Calculated properties

Experiment gives ZrNiSn (F-43m) a = 6.109 Å (neutron powder diffraction). r2SCAN+D4 gives zirconium nickel tin half-Heusler a cell length a of 6.100 Å.